Simulation summary

With PBEsol+SOC, we obtain for SrMn2As2 (I4/mmm, no. 139) (under 0.5 GPa pressure) a net magnetic moment of 0.00 μB/atom.
With r²SCAN+rVV10, we obtain for WMoIrCo (Pmmm, no. 47) (at the lattice parameters of WMoIrPt) a net magnetic moment of 0.15 μB/atom.
Calculations on MoFeCoPb (F-43m, no. 216) with r²SCAN+rVV10 yield a net magnetic moment of 0.76 μB/atom.
Calculations on TaMoS3Te (P3m1, no. 156) (+2% equibiaxial strain in (0001)) with rVV10 (remark: doubtful: two programs disagree under rVV10) yield a net magnetic moment of 0.10 μB/atom.
Calculations on FeCo2PtN (P4/mmm) with DFT-HSE06 yield a net magnetic moment of 1.45 μB/atom.
With DFT-HSE06, we obtain for Cr2Ni3Pt3 (Fmmm, no. 69) (remark: doubtful: the cell isn't fully relaxed) a net magnetic moment of 1.28 μB/atom.
Calculations on Sr2CuRuFe2Si4 (C222) with DFT-r2SCAN yield a net magnetic moment of 0.47 μB/atom.
With DFT-r2SCAN, we obtain for MgMoRuIr (F-43m) (on the lattice of MgTaRuIr) a net magnetic moment of 0.19 μB/atom.
With r²SCAN+rVV10, we obtain for V2Co3 (I4/mmm, no. 139) (under 4 GPa pressure) a net magnetic moment of 0.43 μB/atom.
With DFT-r2SCAN, we obtain for Ru3Ga (Fm-3m, no. 225) a net magnetic moment of 0.66 μB/atom.
Calculations on Ir10CoNi (I4/mmm, no. 139) with AM05 yield a net magnetic moment of 0.17 μB/atom.
With rVV10, we obtain for CoRhO4 (P2/m) a net magnetic moment of 0.14 μB/atom.
With DFT-PBEsol, we obtain for MnIn2S2Se2 (P1, no. 1) (at the lattice parameters of MnGa2S2Se2) a net magnetic moment of 0.71 μB/atom.
Calculations on Ni2AlSi (Fm-3m) (on the lattice of Ru2AlSi) with r²SCAN+rVV10 yield a net magnetic moment of 0.00 μB/atom.
Calculations on Cu2MoBr6 (R-3, no. 148) with DFT (LDA) yield a net magnetic moment of 0.22 μB/atom.
With LAK, we obtain for CaMo2O4 (I41/amd) (+1.2% uniaxial strain along [100]) a net magnetic moment of 0.00 μB/atom.
Calculations on SrEuCu2As2 (P-3m1, no. 164) with optB86b-vdW+U yield a net magnetic moment of 1.17 μB/atom.
With PBEsol+SOC, we obtain for Fe3PtNi2 (P3m1, no. 156) a net magnetic moment of 1.62 μB/atom.
With DFT-r2SCAN, we obtain for Co2Ni4AlGe5 (I4/mmm, no. 139) a net magnetic moment of 0.15 μB/atom.
Calculations on Rb2VCl3F (Immm, no. 71) (+2.4% uniaxial deformation along [001], cell otherwise fixed) with DFT-HSE06 (remark: not the ground state) yield a net magnetic moment of 0.43 μB/atom.
Calculations on L12 Fe3Pt (Pm-3m) (+3% biaxial strain in the (111) plane) with r²SCAN+SOC yield a net magnetic moment of 2.35 μB/atom. When unstrained Fe3Pt (Cu3Au (L1_2) type, ordered, Pm-3m) is measured, the saturation moment per atom is 2.2 μB (extrapolated to 0 K, magnetization).
Calculations on full-Heusler MnFe2Si (applied [110]–[001] shear of +2.4%) with DFT-r2SCAN yield a net magnetic moment of 0.75 μB/atom. Experiment gives unstrained MnFe2Si (L2_1, Fm-3m) a saturation moment per atom of 0.6 μB (5 K, bulk, prepared at 900 C).
With DFT-HSE06, we obtain for Ba2LaNdN2 (P4mm) a net magnetic moment of 0.50 μB/atom.
Calculations on Ti2Fe3S4 (Cm) with optB86b-vdW+SOC yield a net magnetic moment of 0.80 μB/atom.
Calculations on NaFeO6Cl (P312, no. 149) with PBE0 yield a net magnetic moment of 0.22 μB/atom.
Calculations on SrCu2F6 (P-31m) (on the lattice of SrNi2F6) with DFT-r2SCAN yield a net magnetic moment of 0.22 μB/atom.
Calculations on Cs2CrF5 (P4/mmm) with DFT-HSE06 yield a net magnetic moment of 0.00 μB/atom.
With vdW-DF2, we obtain for Ca2VI6 (P-31m, no. 162) a net magnetic moment of 0.33 μB/atom.
With DFT-r2SCAN, we obtain for Gd3TiO (P-4m2, no. 115) (at the lattice parameters of Gd3ZrO) a net magnetic moment of 0.38 μB/atom.
With DFT-PBEsol, we obtain for ordered Fe2Sb0.75As0.25 (I4mm, no. 107) a net magnetic moment of 1.45 μB/atom.
With DFT (LDA), we obtain for Co2FeGa (P4/mmm, no. 123) (at the lattice parameters of Co2FeAl) a net magnetic moment of 1.18 μB/atom. When unstrained Co2FeGa (Fm-3m) is measured, the saturation moment per atom is 1.26 μB.
Calculations on L10 MnAl with HSE03 yield a net magnetic moment of 1.84 μB/atom.